| compound | space group | case | experimental value | method | theoretical band gap [eV] |
|---|---|---|---|---|---|
| Mg3CdZn4Te8 (magnesium cadmium zinc telluride) | Pm, #6 | - | - | HSE06@PBE | 2.01 |
| Sn2GeTe3 | P-3m1, #164 | -1.2% uniaxial deformation along [1-100] | - | GGA-PBEsol | 0.00 |
| Sr2PbMgNb2O9 | P-3m1, #164 | - | - | GGA-PBE | 2.93 |
| Hg3S2Te | I4/mmm, #139 | - | - | HSE03 | 0.00 |
| LaYS3 (lanthanum yttrium sulfide) | P3m1, #156 | - | LaYS3 (P21/m): band gap = 2.0 eV (at an unstated temperature) | GW (G₀W₀@PBE) | 3.27 |
| ordered In0.5Al1.5O3 | R3, #146 | - | - | HSE | 5.46 |
| LiPbTiH6 (lithium lead titanium hydride) | F-43m, #216 | - | - | WC | 0.00 |
| zinc-blende ZnS | - | - | band gap = 3.7 eV (zinc blende) | GW (G₀W₀@LDA) | 3.35 |
| cubic BaTiO3 | Pm-3m, #221 | [001], [110] shear strain component = +2.4% | unstrained BaTiO3 (Pm-3m): band gap = 3.41 eV (thermal gap from high-temperature equilibrium conductivity (above 600 C), conductivity minimum vs PO2) | mBJ | 2.56 |
| Al4P2AsSb | R3m, #160 | - | - | r²SCAN0 | 1.77 |
| Sc2HfSiO7 | Cm, #8 | - | - | r²SCANh | 6.00 |
| Al3NO3 | R-3m, #166 | lattice parameters set to Ga3NO3 values | - | HSE06@PBE | 4.44 |